First-principles data

1. PdY3 (Pnma): mBEEF (remark: doubtful: it includes the strain energy of another functional's geometry) heat of formation -0.5 eV/atom
2. Cd2Hg2STe3 (Cm): r2SCAN+D4 heat of formation -0.4 eV/atom
3. Ni10Ag2ZnSb3 (P4mm), middle pair: DFT-r2SCAN density of electronic states g(E) within roughly 0.4 eV on either side of the Fermi level 0.632 states/eV per atom, binding energy E_b of the defect pair (negative for attraction) -1.006 eV
4. Y5SnSi2 (I4/mcm): optPBE-vdW density of electronic states g(E) within roughly 0.4 eV on either side of the Fermi level 1.027 states/eV per atom
5. CaGeO4Sr (Cmcm): TASK (remark: doubtful) m_h* (harmonic average over directions) 1.537 m0
6. CMn3Sn (Pm-3m): DFT (LDA) density of electronic states g(E) within roughly 0.4 eV on either side of the Fermi level 1.310 states/eV per atom, electron spin polarization in an energy window around E_F -24.99 %, largest local spin magnetic moment μ_spin 2.568 Bohr magnetons [observed: ordered moment 2.3 μB (cubic antiperovskite, for Mn, 6 K, neutron powder diffraction)]
7. ordered Hf0.5Ti0.5Nb3 (Cmmm): DFT-PBEsol density of electronic states g(E) within roughly 0.4 eV on either side of the Fermi level 1.501 states/eV per atom
8. Ca6OSn2 (P-3m1), neutral interstitial He, 27-atom cell: mBEEF computed HOMO-LUMO energy gap ΔE_HL 0.124 eV
9. FNbO3Rb2 (I4mm), (100) slab, 8.0 Å film: DFT-HSE06 computed smallest valence-to-conduction band gap at the same k-point 5.207 eV
10. CuGeTi (P6_3mc), (11-20) slab, 6.1 Å film: DFT-PBEsol density of electronic states g(E) within roughly 0.2 eV on either side of the Fermi level 0.812 states/eV per atom
11. InGa2Al3As6 (R3): DD-RSH-CAM+SOC computed largest energy gap near the Fermi level 1.641 eV, computed HOMO-LUMO energy gap ΔE_HL 1.641 eV
12. SSc12Se15Y2 (P-4m2): vdW-DF3-opt2 density of electronic states g(E) within roughly 0.4 eV on either side of the Fermi level 0.462 states/eV per atom
13. AuCa6Pt2 (P-31m): DFT (LDA) density of electronic states g(E) within roughly 0.4 eV on either side of the Fermi level 0.528 states/eV per atom
14. MgAu2ZnAl (P3m1), neutral Al-on-Mg antisite, 30-atom cell: DFT-r2SCAN density of electronic states g(E) within roughly 0.4 eV on either side of the Fermi level 0.239 states/eV per atom
15. TiSe2O6 (P21/c): DFT-r2SCAN ρ 3.949 g/cm3, average nearest-neighbor distance ⟨d_NN⟩ 1.730 angstrom, a-axis length 4.771 angstrom, b 8.340 angstrom, c-axis lattice parameter 6.819 angstrom, lattice angle β of the conventional cell 110.7 deg [observed: a = 4.741, b = 8.255, c = 6.755 Å (crystal structure determination, on the paper's own axes)]
16. Pb3Sn2S2Se3 (R3m), Bi substituting for S (next to 6 Pb), 1 in 8: PET-OMat-S (machine-learned potential) ΔE_sub 1.9 eV
17. Ga3AlAs2Sb2 (Amm2): WC computed HOMO-LUMO energy gap ΔE_HL 0.043 eV
18. PdSiSr (P2_13), Ag substitutional on Pd, 1 in 16: SevenNet-0 (machine-learned potential) ΔE_sub 1.4 eV
19. Co3Ti5 (P6_3/mcm), neutral Co vacancy defect, 32-atom cell, Ti-rich: SOGGA (remark: doubtful: it includes the strain energy of another functional's geometry) formation energy E_f 1.2 eV
20. AgInSe2 (R3m), (11-20) surface, 6.5 Å film: DFT-PBEsol surface energy per unit area 0.3 J/m^2
21. S3SeTaW (P1), Bi substitutional on Ta (next to 6 S), 1 in 4: HSE06+D3(BJ) (remark: doubtful: the cells may differ in a second way, such as a distortion that only some of them made, so their differences needn't come from the stated change) density of electronic states g(E) within roughly 0.4 eV on either side of the Fermi level 0.221 states/eV per atom
22. BiCl5Cs2 (I4mm), neutral native Cs interstitial, 32-atom cell: DD-r2SCANH (remark: doubtful) computed largest energy gap near the Fermi level 3.253 eV
23. CdHgSe3TeZn2 (Pm): DFT-PBEsol average bond length from Te to its 4 closest atoms 2.717 angstrom, average bond length from Se to its 4 closest atoms 2.560 angstrom
24. AgCaScSrTe4 (P2/m): DFT-r2SCAN computed bandgap 0.5 eV
25. Sc3Te2S2 (P-1), P substituting for S, 1 in 10: DFT-PBEsol ΔE_sub 1.2 eV
26. Ga2La5 (Ibam): DFT-PBEsol (remark: without LO-TO splitting) highest phonon wavenumber at q = 0 (without LO–TO splitting) 147 cm-1
27. HfMn3Ta2 (P4/mmm): r2SCAN+rVV10 computed bandgap 0.0 eV
28. Ga6N5Sb (Pm), neutral Ga vacancy defect (site 4 of 6), 24-atom cell: OFR2 density of electronic states g(E) within roughly 0.4 eV on either side of the Fermi level 0.300 states/eV per atom
29. Pd2Ta (Immm), (010) slab, 3.8 Å film: DFT-r2SCAN average nearest-neighbor distance ⟨d_NN⟩ 2.605 angstrom, slab thickness between the outermost nuclei 2.628 angstrom, minimum interatomic distance 2.605 angstrom
30. Ag2CaIn2 (Fmmm), Ga substitutional on In (5-fold site), 1 in 12: DFT (LDA) density of electronic states g(E) within roughly 0.4 eV on either side of the Fermi level 0.446 states/eV per atom
31. Cd4F6O (P4_2/nmc), S substitutional on F (site 1 of 2), 1 in 24: DFT-HSE06 computed largest energy gap near the Fermi level 1.600 eV, computed HOMO-LUMO energy gap ΔE_HL 1.600 eV, total magnetization of the cell 1 Bohr magnetons, largest local spin magnetic moment μ_spin 0.600 Bohr magnetons
32. CuSr, (11-20) surface slab, about 8 Å thick: DFT-PBEsol density of electronic states g(E) within roughly 0.2 eV on either side of the Fermi level 0.526 states/eV per atom